Formula	Symmetry	Theory	Volume [Å³/atom]	experimental value
SrZnSb2	Pnma, no. 62	PET-OMAD-S (machine-learned potential)	26.7	volume = 28.08 Å³/atom (diffraction)
Ge2TeSe6	C2/m, no. 12	r2SCAN+rVV10	24.6	-
Mo4AsP3	Pm, no. 6	r2SCAN	15.0	-
Mg6Cd2Zn4Te9S3	Pm, no. 6	MACE-MPA-0 (machine-learned potential)	30.6	-